Simulation summary

compound & symmetry & system & method & result & measured \\
\hline
ZrGeTe₄ & Cmc2₁ & - & r²SCAN+rVV10 & theoretical band-gap energy 0.46 eV & band gap 0.5 eV (photoresponse onset) \\
Al₂CaGe₂ & P3̄m1 & - & DFT (r2SCAN) & mass per unit volume 3.70 g/cm^3; energy above the convex hull of competing phases -119 meV/atom; energy of cohesion 3.89 eV atom⁻¹; density of states at the Fermi level 0.05 per eV per atom & - \\
YAu3Ga2 & Pnma & (211) surface & DFT (r2SCAN) & surface energy 1.01 J/m^2 & - \\
Th₄Ge₃N₂ & C2/m & - & DFT (r2SCAN) & volume 24.1 Å^3/atom & - \\
high-temperature clinoenstatite (MgSiO₃) & C2/c & - & r²SCAN+rVV10 & bulk modulus 125 GPa & bulk modulus 104 GPa (clinoenstatite HP-C2/c, high-pressure phase) \\
RhTbO₃ & Pnma & - & DFT (r2SCAN) & clamped-ion permittivity ε∞ computed with the r2SCAN functional 8.45 & - \\
MnFe6Al3 & P21/m & - & DFT (r2SCAN) & bulk modulus 131 GPa & - \\
SO2 & Aea2 & - & r²SCAN+D4 & net magnetization 0.00 Bohr magnetons per atom & - \\